Computed values

HLE17 predicts that SnMg<sub>2</sub>S<sub>3</sub> (P3m1) has a calculated smallest direct gap of 1.871 eV.
PET-OMat-S (machine-learned potential) predicts that TiAg<sub>2</sub>Al (Fm-3m) has a cell volume per atom of 16.7 Å³/atom.
HISS+SOC predicts that CdHg<sub>3</sub>Te<sub>4</sub> (I-42m) has a cell volume per atom of 34.3 Å³/atom.
rVV10 gives GeH<sub>2</sub>ClI (Pna2<sub>1</sub>) (under 2 GPa pressure) a cell volume per atom of 20.3 Å³/atom.
DFT (PBEsol) gives FeTi<sub>2</sub>Ga<sub>2</sub> (P4/mbm) (+1.5% isotropic strain within the (001) plane) a strain perpendicular to the (001) plane of -1.518 %.
DFT (PBEsol) predicts that SrO<sub>2</sub> (I4/mmm) (+1% axial strain in the [100] direction) has a cell volume per atom of 13.7 Å³/atom. As measured, unstrained SrO2 (I4/mmm) has a volume of 13.76 Å³/atom (diffraction).
DFT (LDA) gives NiPt<sub>2</sub> (Cmmm) (remark: doubtful: it includes the strain energy of another functional's geometry) a formation energy per atom of -0.01 eV per atom.
PBEsol+SOC gives NiS<sub>2</sub> (Pnnm) a density of states N(E) averaged over approximately E<sub>F</sub> ± 0.2 eV of 0.764 states/eV per atom.
WC predicts that Ag3P (Pm-3m) has a cell volume per atom of 26.4 Å³/atom.
DFT (r2SCAN) predicts that SrCuInS3 (Cmcm) (-1% uniaxial strain along [001]) has an elastic strain energy of 0.524 meV/atom and a stress along the uniaxial loading direction (positive for tension) of -0.739 GPa.
DFT (r2SCAN) gives Cd<sub>2</sub>SnSe<sub>3</sub>S (Cm) a direction-averaged hole mass m<sub>h</sub> (harmonic mean) of 0.455 m₀.
MEAM (force field) predicts that MnFe<sub>2</sub>Ni<sub>8</sub> (C2/m) has a cell volume per atom of 11.3 Å³/atom.